DFT results

r²SCAN run on Sc30Ge40N (Amm2), no spin finished: cell volume per atom = 18.8 Å3/atom
HSE06+D3 run on RbSbB2O6 (Pmn21) finished: cell volume per atom = 13.0 Å3/atom [lab value: RbSbB2O6 (Cc): volume 12.67 Å³/atom (293 K, diffraction)]
r²SCAN run on AgCu8B8C31N32 (Cm) finished: cell volume per atom = 15.8 Å3/atom
optB86b-vdW run on AlTe (P63/mmc) finished: cell volume per atom = 31.3 Å3/atom